Calculated properties

## CuBS2 in I-42d, no. 122
mTASK results
theoretical smallest direct gap: 2.426 eV
experiment: optical gap 3.61 eV (at an unstated temperature, by diffuse reflectance, on a powder)

## TlPbGeO3F in P-6m2, at 10 GPa
LAK results
theoretical smallest direct gap: 3.120 eV

## KNaTa2O6 in Amm2, no. 38, +3% (100) biaxial strain
WC results
theoretical smallest direct gap: 2.963 eV

## ordered GaP0.875As0.125 in Fmm2, no. 42
DFT-HSE06 results
theoretical smallest direct gap: 2.253 eV